compound	space group	case	functional	remark	result	experimental value
HfZrSi₂O₈	I4̄	-	revTPSS	-	computed E_gap 4.40 eV	-
Ga₂AlP₃	P3m1	ε_[0001] = -1%, uniaxial	PET-OMAD-S (machine-learned potential)	-	energy difference ΔE with respect to the unstrained lattice 0.924 meV atom⁻¹; uniaxial stress (+ tensile, − compressive) -1.434 GPa	-
MoReSSe₃	P3m1	at 2 GPa	PBE+D3(BJ)	-	average DOS within approximately ±0.2 eV of the Fermi level 0.529 states/eV per atom	-
In₆TeS₅	-	ultrathin sheet, ε_xx = +1.5%, other strain components zero, x ∥ shortest lattice vector	HSE06@PBE	doubtful	electron affinity (EA) 4.18 eV	-
PtS	P63/mmc	-	GGA-PBEsol	-	average DOS within approximately ±0.2 eV of the Fermi level 0.550 states/eV per atom	-
AgCu₂Al₃O₆	C2/m	(001) plane strained biaxially by -1.5%	r²SCAN	-	computed E_gap 2.07 eV	-
ZrWCu₆	Pmm2	-	EAM (force field)	-	cell volume per atom 13.1 Å3/atom	-
PbSrHf2O6	Fm-3m	-	GGA-PBE	-	computed E_gap 3.10 eV	-
rhombohedral GeSe	-	-	GW (G0W0 from PBE)	-	computed E_gap 0.58 eV	GeSe (Pnma): band gap = 1.2 eV (optical)
LiAgH2	R-3m	-	GGA-PBEsol	-	minimum optical phonon frequency ω_min at the Γ point (imaginary modes negative) 184.0 cm^-1	-
AlTaO4	Pbcn	-1% uniaxial strain along [010]	HSE06@PBE	-	computed minimum direct band gap 5.385 eV	-
TaNbCo₃Cu₃	P6̄m2	(112̄0) plane strained biaxially by +1.2%	MACE-MPA-0 (machine-learned potential)	-	energy difference ΔE with respect to the unstrained lattice 3.632 meV atom⁻¹; mean in-plane normal stress in the tension-positive convention 3.814 GPa	-
Au₂PbS₃	Cc	-	GGA-PBEsol	doubtful: it includes the strain energy of another functional's geometry	formation energy from the elements 0.04 eV per atom	-
GeSb₂S₂Te₂	R3m	(0001) plane strained biaxially by +3%	r2SCAN+rVV10	-	minimum optical phonon frequency ω_min at the Γ point (imaginary modes negative) 34.69 cm^-1	-
Ga2PAs	P3m1	+4.5% biaxial strain in the (0001) plane	HSE06@PBE	-	computed minimum direct band gap 0.907 eV	GaP0.5As0.5 (alloy, F-43m): smallest direct gap = 2.04 eV (polycrystal, 1e+17 carriers per cm³, 300 K, electroreflectance)
InGa₂Sb₂As	P3m1	(112̄0) plane strained biaxially by -0.5%	GGA-PBEsol	-	ε_⊥ (normal to the (112̄0) plane) 0.378 %	-
NaVO₂	C2/m	(001) plane strained biaxially by -1%	GGA-PBEsol	-	total magnetic moment per atom 0.00 μB/atom	-
ordered Sn₁.₅Ge₁.₅N₄	Pm	(100) plane strained biaxially by +1.5%	GGA-PBE	-	maximum first-shell Sn–neighbour separation r_max 2.107 angstrom; ε_⊥ (normal to the (100) plane) -1.483 %	-
CdHgS2	R3m	-	Stillinger-Weber (force field)	without LO-TO splitting	highest-frequency Γ mode without LO–TO splitting 370 cm^-1	-
SnTaSeTe₃	P3m1	-	rev-vdW-DF2	-	formation energy from the elements -0.16 eV per atom	-
Ba₂CaHf₃O₉	Amm2	ε_[100] = -1.2%, uniaxial	GGA-PBE	-	average electron effective mass 0.58 mₑ	-
LuCoGa₅	P4/mmm	ε_[001] = -2%, uniaxial	GGA-PBE	-	computed E_gap 0.00 eV	unstrained LuCoGa5 (P4/mmm): band gap = 0 eV (a metal, no gap)
Ru₂CoSn	Fm3̄m	-	GGA-PBEsol	-	D_calc 11.04 g/cc; avg. NN distance r_NN 2.647 angstrom; lattice constant a 6.114 angstrom; average nearest-neighbor distance at the 8-coordinate Co site 2.647 angstrom	-
CoAuTl₂Al₂	R3̄m	-	GGA-PBE	-	cell volume per atom 21.7 Å3/atom	-
Hf₃SnO₈	P2/m	at 3 GPa	WC	-	hole eff. mass (directional harmonic avg.) 1.738 mₑ	-
Y2ScInN4	I-4m2	+4.5% biaxial strain in the (001) plane, other dimensions held	HSE06	-	computed E_gap 1.84 eV	-
Ba₃ZrOsO₇	I4mm	at the lattice parameters of Sr₃ZrOsO₇	HSE06	doubtful: the run may have ended in a false, metastable or unconverged electronic or spin state	maximum local spin moment 0.453 μB	-
Sn₃CdO₄	Amm2	-	GGA-PBE	-	average DOS within approximately ±0.2 eV of the Fermi level 0.059 states/eV per atom	-
Ga2CS	P3m1	-	rSCAN	-	cell volume per atom 16.3 Å3/atom	-
Pd5CoSn2	Pmm2	at 2.5 GPa	BLYP	-	total magnetic moment per atom 0.21 μB/atom	-
YMnCo	Imma	(001) plane strained biaxially by -2%	GGA-PBEsol	-	total magnetic moment per atom 0.78 μB/atom	-
VO₂(B)	C2/m	(001) plane strained biaxially by +1.6%	GGA-PBE	-	maximum first-shell O–neighbour separation r_max 2.131 angstrom; ε_⊥ (normal to the (001) plane) -1.552 %	-